Computed values

With DFT (r2SCAN), we obtain for Mg$_{3}$Zn$_{2}$O$_{5}$ (R$\bar{3}$m) (+1.6% biaxial strain in the (0001) plane) a lattice thermal conductivity (κ$_{xx}$ + κ$_{yy}$ + κ$_{zz}$)/3 at 300 K of 8.649 W/(m·K), a phonon thermal conductivity perpendicular to the c-axis at 300 K of 9.994 W/(m·K), a c-axis component of the lattice thermal conductivity tensor at 300 K of 5.959 W/(m·K) and an orientation-averaged phonon thermal conductivity at 300 K for isotopically pure material of 8.846 W/(m·K).

With PET-MAD-S 1.6 (machine-learned potential), we obtain for Mg$_{2}$ZnAs$_{2}$ (P3m1) a lattice thermal conductivity (κ$_{xx}$ + κ$_{yy}$ + κ$_{zz}$)/3 at 300 K of 1.777 W/(m·K), a phonon thermal conductivity perpendicular to the c-axis at 300 K of 2.086 W/(m·K), a c-axis component of the lattice thermal conductivity tensor at 300 K of 1.159 W/(m·K) and an orientation-averaged phonon thermal conductivity at 300 K for isotopically pure material of 1.794 W/(m·K).

Calculations on Li$_{4}$CdN$_{2}$ (R$\bar{3}$m) with DFT (r2SCAN) yield a lattice thermal conductivity (κ$_{xx}$ + κ$_{yy}$ + κ$_{zz}$)/3 at 300 K of 6.206 W/(m·K), a phonon thermal conductivity perpendicular to the c-axis at 300 K of 5.306 W/(m·K), a c-axis component of the lattice thermal conductivity tensor at 300 K of 8.004 W/(m·K) and an orientation-averaged phonon thermal conductivity at 300 K for isotopically pure material of 6.369 W/(m·K).

With PET-OMAD-S+D3(BJ) (machine-learned potential), we obtain for delafossite YCuO$_{2}$ (R$\bar{3}$m) (+2.4% biaxial strain in the (0001) plane) a lattice thermal conductivity (κ$_{xx}$ + κ$_{yy}$ + κ$_{zz}$)/3 at 300 K of 16.08 W/(m·K), a phonon thermal conductivity perpendicular to the c-axis at 300 K of 14.82 W/(m·K), a c-axis component of the lattice thermal conductivity tensor at 300 K of 18.60 W/(m·K) and an orientation-averaged phonon thermal conductivity at 300 K for isotopically pure material of 16.22 W/(m·K).

With PET-OMAD-S (machine-learned potential), we obtain for MgCdO2 (R-3m) a lattice thermal conductivity (κ$_{xx}$ + κ$_{yy}$ + κ$_{zz}$)/3 at 300 K of 7.645 W/(m·K), a phonon thermal conductivity perpendicular to the c-axis at 300 K of 7.913 W/(m·K), a c-axis component of the lattice thermal conductivity tensor at 300 K of 7.108 W/(m·K) and an orientation-averaged phonon thermal conductivity at 300 K for isotopically pure material of 7.819 W/(m·K).

With PET-OMAD-S (machine-learned potential), we obtain for Cd2ZnS3 (Imm2) a lattice thermal conductivity (κ$_{xx}$ + κ$_{yy}$ + κ$_{zz}$)/3 at 300 K of 11.74 W/(m·K) and an orientation-averaged phonon thermal conductivity at 300 K for isotopically pure material of 12.37 W/(m·K).

Calculations on GaAl2BN4 (I-42m) (at 9 GPa) with PET-MAD-S 1.6 (machine-learned potential) yield a lattice thermal conductivity (κ$_{xx}$ + κ$_{yy}$ + κ$_{zz}$)/3 at 300 K of 86.09 W/(m·K), a phonon thermal conductivity perpendicular to the c-axis at 300 K of 91.89 W/(m·K), a c-axis component of the lattice thermal conductivity tensor at 300 K of 74.49 W/(m·K) and an orientation-averaged phonon thermal conductivity at 300 K for isotopically pure material of 90.68 W/(m·K).

Calculations on cubic BAs (F$\bar{4}$3m) with DFT (r2SCAN) yield a lattice thermal conductivity (κ$_{xx}$ + κ$_{yy}$ + κ$_{zz}$)/3 at 300 K of 1416 W/(m·K) and an orientation-averaged phonon thermal conductivity at 300 K for isotopically pure material of 1669 W/(m·K). Experiment gives BAs (F-43m) a thermal conductivity of 1500 W/(m K) (295 K, nanosecond TDTR).

With PET-OMAD-S (machine-learned potential), we obtain for Ga$_{3}$Sb$_{2}$N (Cmc2$_{1}$) a lattice thermal conductivity (κ$_{xx}$ + κ$_{yy}$ + κ$_{zz}$)/3 at 300 K of 10.83 W/(m·K) and an orientation-averaged phonon thermal conductivity at 300 K for isotopically pure material of 11.04 W/(m·K).

With PET-OMat-S+D3(BJ) (machine-learned potential), we obtain for Mg$_{3}$CdO$_{4}$ (Pmmm) a lattice thermal conductivity (κ$_{xx}$ + κ$_{yy}$ + κ$_{zz}$)/3 at 300 K of 7.878 W/(m·K) and an orientation-averaged phonon thermal conductivity at 300 K for isotopically pure material of 8.019 W/(m·K).

Calculations on Al$_{2}$CO (R$\bar{3}$m) (+2.25% biaxial strain in the (10-10) plane) with PET-OMat-S (machine-learned potential) yield a lattice thermal conductivity (κ$_{xx}$ + κ$_{yy}$ + κ$_{zz}$)/3 at 300 K of 7.065 W/(m·K), a phonon thermal conductivity perpendicular to the c-axis at 300 K of 7.762 W/(m·K), a c-axis component of the lattice thermal conductivity tensor at 300 K of 5.671 W/(m·K) and an orientation-averaged phonon thermal conductivity at 300 K for isotopically pure material of 7.071 W/(m·K).

Calculations on Cd$_{2}$HgS$_{3}$ (Imm2) with PET-OMAD-S (machine-learned potential) yield a lattice thermal conductivity (κ$_{xx}$ + κ$_{yy}$ + κ$_{zz}$)/3 at 300 K of 2.361 W/(m·K) and an orientation-averaged phonon thermal conductivity at 300 K for isotopically pure material of 2.389 W/(m·K).